With r2SCAN+rVV10, we obtain for Pd₃Nb₄Se₁₂ (C2/m) a heat of formation of -0.77 eV atom⁻¹.
Calculations on RbAg2PSe4 (I-42m) with r2SCAN+rVV10 yield a heat of formation of -0.46 eV atom⁻¹.
Calculations on RhNi₂Zr (P4/mmm) with r2SCAN yield a heat of formation of -0.55 eV atom⁻¹.
Calculations on ZnV₆ (R3̄) with r2SCAN yield a heat of formation of -0.02 eV atom⁻¹.
With r2SCAN, we obtain for Pd6PtZn5 (Immm) a heat of formation of -0.54 eV atom⁻¹.
With r2SCAN+U, we obtain for RuCr₂Sr₆O₁₂ (P1̄) a heat of formation of -2.71 eV atom⁻¹.
Calculations on LaPd6Au (P4/mmm) with r2SCAN yield a heat of formation of -0.43 eV atom⁻¹.
With r2SCAN, we obtain for Ni₉CeSi₄ (I4/mcm) a heat of formation of -0.58 eV atom⁻¹.
Calculations on HfCu₂Bi₂O₄S₂ (I4/mmm) with r2SCAN yield a heat of formation of -1.54 eV atom⁻¹.
Calculations on Cu₂FeO₅B (P2₁/c) with r2SCAN+U yield a heat of formation of -1.57 eV atom⁻¹.
Calculations on PuPO (Cmcm) with r2SCAN yield a heat of formation of -2.33 eV atom⁻¹.
Calculations on LaCoPN (P4/nmm) with r2SCAN yield a heat of formation of -1.27 eV atom⁻¹.
Calculations on Ag2ZrTeO6 (Fm-3m) with r2SCAN yield a heat of formation of -1.56 eV atom⁻¹.
Calculations on C₇H₉Cl₄Hg₂NO (P1̄) with r2SCAN+rVV10 yield a heat of formation of -0.35 eV atom⁻¹.
With r2SCAN+rVV10, we obtain for ZrY₃Sb₄ (P2/c) a heat of formation of -1.23 eV atom⁻¹.
Calculations on Rh2In3 (Immm) with r2SCAN yield a heat of formation of -0.38 eV atom⁻¹.
With r2SCAN+rVV10, we obtain for germanium diselenide (GeSe₂) (Ibam) a heat of formation of -0.26 eV atom⁻¹. When GeSe2 (P21/c) is measured, the formation enthalpy is -102 kJ/mol (by combustion calorimetry in fluorine).
Calculations on Ca7TeBr12 (R-3) with r2SCAN+rVV10 yield a heat of formation of -2.23 eV atom⁻¹.
Calculations on Cu₅O₁₂P₂ (Pc) with r2SCAN yield a heat of formation of -1.21 eV atom⁻¹.
With r2SCAN, we obtain for VSnKO₅ (C2/c) a heat of formation of -2.26 eV atom⁻¹.
Calculations on NbAgAu4 (P4/mmm) with r2SCAN yield a heat of formation of -0.11 eV atom⁻¹.
With r2SCAN+rVV10, we obtain for K4Pu3TiTe8 (R-3m) a heat of formation of -1.34 eV atom⁻¹.
With r2SCAN, we obtain for In₃Ag₂Ca₂ (C2/m) a heat of formation of -0.39 eV atom⁻¹.
With r2SCAN, we obtain for GaRh₂Mg (P4/mmm) a heat of formation of -0.71 eV atom⁻¹.